First-principles data

DFT-PBEsol predicts that BaSr2Sn3O9 in #123 (biaxially strained by +0.8% in the (001) plane) has a unit-cell parameter a of 4.117 Å, a length of lattice vector c of 12.20 Å, a density ρ of 6.527 g/cc, a nearest-neighbor distance averaged over all atoms of 2.210 Å, a shortest bond length from Sr to its first coordination sphere of 2.867 Å and a longest Sr–X distance (X = first-shell neighbor) of 2.911 Å.
DFT-PBE gives K2WF4Cl2 in #123 a density ρ of 3.417 g/cc, a nearest-neighbor distance averaged over all atoms of 2.455 Å, a unit-cell parameter a of 4.234 Å, a length of lattice vector c of 11.09 Å and an average distance from the W site to its 6 nearest neighbors of 2.069 Å.
DFT-r2SCAN gives InScAl2O6 in P21/c a theoretical smallest valence-to-conduction band gap at the same k-point of 2.784 eV.
rev-vdW-DF2 gives HfRh3 in #221 (biaxially strained by -1.2% in the (001) plane) a volume per atom of 15.0 Å³ per atom. In the lab, unstrained HfRh3 (Pm-3m) shows a volume of 14.96 Å³/atom (diffraction).
PBE+D3 predicts that In2Al8P5Sb5 in #8 (ε_[010] = +3%, uniaxial) has an electron effective mass of 0.43 m0.
DFT-PBE gives Zn2PbSn in #6 ((001)-plane biaxial strain: +2%, cell clamped out of plane) a nearest-neighbor distance averaged over all atoms of 2.809 Å, a shortest bond length from Sn to its first coordination sphere of 2.999 Å and a longest Sn–X distance (X = first-shell neighbor) of 3.147 Å.
MACE-MPA-0 (machine-learned potential) gives a freestanding sheet of SiGeS2Se2 a mean in-plane stiffness (2D Young's modulus) of 71.95 N/m.
DFT-PBEsol predicts that gamma-AlH3 has an ε_s of 9.7.
PET-OMAD-S (machine-learned potential) predicts that Ga2Al2N3P in Pm has a θ_D from elastic constants of 545.1 K.
LAK gives In3GaAlAs5 in #8 an electron effective mass of 0.05 m0.
PET-OMat-S (machine-learned potential) gives Pb7SeTe6 in #12 (biaxially strained by -0.8% in the (001) plane) a strain-induced change in total energy of 0.768 meV/atom and an average of the two in-plane principal stresses (tension taken as positive) of -0.447 GPa.
DFT-r2SCAN predicts that Ag12Sn3Sb in #25 (uniaxially strained by +1.6% along [001], zero transverse strain) has a theoretical bandgap energy of 0.00 eV.
PET-OMat-S (machine-learned potential) gives Sr2TiMnO6 in #123 (remark: not the ground state) a bulk modulus of 146 GPa.
DFT-PBE gives TaNbO5 in #25 (ε_[001] = -2%, uniaxial) an electron effective mass of 0.58 m0.
PBE0@PBE predicts that AlBN2 in #160 (biaxially strained by +1% in the (0001) plane) has a theoretical smallest valence-to-conduction band gap at the same k-point of 6.034 eV.
DFT-PBE predicts that CdInAlO4 in #160 (under an applied pressure of 6 GPa) has a unit-cell parameter a of 3.311 Å, a length of lattice vector c of 27.06 Å, a density ρ of 6.168 g/cc, a nearest-neighbor distance averaged over all atoms of 1.994 Å, a shortest bond length from O to its first coordination sphere of 1.839 Å and a longest O–X distance (X = first-shell neighbor) of 2.211 Å.
TPSS predicts that WC in P-6m2 (on the lattice of NbC) has an average DOS within approximately ±0.2 eV of the Fermi level of 0.167 states/eV per atom and an average Fermi velocity of 4.639 10⁵ m/s.
rigid-ion Morse (force field) predicts that MgZnO2 in #166 (uniaxially strained by +2% along [1-100], zero transverse strain) (remark: without LO-TO splitting) has a top zone-centre optical mode of 689 cm⁻¹.
DFT-PBEsol gives Hf2SnGeO8 in #71 (under an applied pressure of 2.5 GPa) a theoretical smallest valence-to-conduction band gap at the same k-point of 2.044 eV.
DFT-PBE predicts that TiMoCN in #160 has an E_f of -0.75 eV atom⁻¹.
DFT-r2SCAN predicts that BaAl2TiO6 in #155 has a volume per atom of 10.8 Å³ per atom.
DFT-PBE predicts that Nd2Ir2O7 in #227 ((001)-plane biaxial strain: +4.5%, cell clamped out of plane) has a maximum local spin moment of 2.863 Bohr magnetons, a strain-induced change in total energy of 58.11 meV/atom and an average of the two in-plane principal stresses (tension taken as positive) of 15.04 GPa. In the lab, unstrained Nd2Ir2O7 (pyrochlore, Fd-3m) shows an ordered moment of 2.4 μB (powder, for Nd, neutron scattering).
PET-OMat-S (machine-learned potential) predicts that TiRhAl2 in #26 (remark: without LO-TO splitting) has a top zone-centre optical mode of 375 cm⁻¹.
DFT-PBEsol gives rutile (TiO2) (remark: doubtful) a lowest optical phonon frequency at Γ (imaginary shown as negative) of 84.01 cm⁻¹.
DFT-PBE predicts that Al2PSb in #115 (ε_[100] = +2.4%, uniaxial) has a volume per atom of 25.4 Å³ per atom.
DFT-r2SCAN predicts that MoRu2Pt2Al4 in P3m1 has a unit-cell parameter a of 4.057 Å, a length of lattice vector c of 10.80 Å, a density ρ of 8.588 g/cc and a nearest-neighbor distance averaged over all atoms of 2.491 Å.
DFT-PBE gives ScFe10Si2 in #71 an E_f of -0.25 eV atom⁻¹.
GFN1-xTB (tight binding) predicts that W4SSe7 in #6 ([010], [001] shear strain component = +1.2%) has a theoretical smallest valence-to-conduction band gap at the same k-point of 1.520 eV.
DFT (LDA) predicts that a freestanding sheet of HfTi3Se6S2 (at the lattice parameters of HfSn3Se6S2) has an E_vac − E_VBM of 5.92 eV.
DFT-PBE gives Pd4Se in P-421c (+0.5% uniaxial strain along [001]) a volume per atom of 16.2 Å³ per atom.
EAM (force field) predicts that AuAg3 in #65 ([010], [100] shear strain component = +3.6%) has a strain-induced change in total energy of 3.431 meV/atom and a tangential stress of 1.816 GPa.
LDA+U predicts that MnBr2 in #12 (biaxially strained by +0.8% in the (001) plane) has a magnetic moment per atom of 0.00 Bohr magnetons per atom.